ScFeCs2O4 [F-43m] by r2SCAN+U → maximum local magnetic moment 3.76 μB, saturation magnetic polarisation Js 0.00 T, energy of the lowest non-ferromagnetic order relative to the ferromagnetic state -3 meV per magnetic atom
eldfellite-type NaVS2O8 by r2SCAN+U (remark: the magnetic order is undecided) → maximum local magnetic moment 1.57 μB, saturation magnetic polarisation Js 0.00 T, energy of the lowest non-ferromagnetic order relative to the ferromagnetic state 0.0 meV per magnetic atom
UK2O4 [I4/mmm] by r2SCAN+rVV10 → heat of formation -2.87 eV per atom [expt.: formation enthalpy = -1920 kJ/mol (298.15 K, solution calorimetry)]
Bi5Pr4Li2K4 [P-3m1] by PBEsol → PBEsol bandgap without the f bands for the valence state in the Hubbard-I approximation 0.0 eV
MoFe4Li2O8 [C2/m] by r2SCAN+U → heat of formation -1.76 eV per atom
RbNiSe2H [P2_1/m], gap: HSE06, wavelength: 510, thickness: 500 by r2SCAN+rVV10 with independent particles and HSE06's gap → variation of the optical absorption onset with polarisation 0.18 eV, α(510 nm) 1.66 per μm, photovoltaic efficiency limit for an absorber thickness of 500 nm 15.1 %, ion-clamped dielectric constant within the independent-particle approximation (IPA) 5.07
Be3CaO4 [Ama2] by r²SCAN → net magnetic moment μ 0.00 μ_B/atom
MnPtO4 [I41md], element: Mn by PBEsol+U+V (U and V by linear response) → DFT+U+V bandgap Eg (PBEsol functional) 0.47 eV
antiperovskite PbSr3O by PBE → net magnetic moment μ 0.00 μ_B/atom
KPtAu [Cmcm] by r²SCAN → density 11.37 g/cm³, decomposition energy (negative if stable) 33 meV per atom, cohesive energy 3.59 eV per atom, DOS at EF 0.24 per eV per atom
FeTl2F5 [Cmc2_1] by PBE → heat of formation -2.01 eV per atom
NiO2H [Pmn2_1] by r2SCAN+U → cell volume per atom 7.4 Å³/atom
ThMg2Se4 [Cccm] by r2SCAN+rVV10 → bulk modulus K 62 GPa
ReFeAl2 [P4/nmm] by r²SCAN → heat of formation -0.23 eV per atom
LuLaS3 [Pnma] by r²SCAN → net magnetic moment μ 0.00 μ_B/atom
PaLuBa2O6 [Fm-3m] by PBE → density 7.63 g/cm³, decomposition energy (negative if stable) -40 meV per atom, cohesive energy 6.69 eV per atom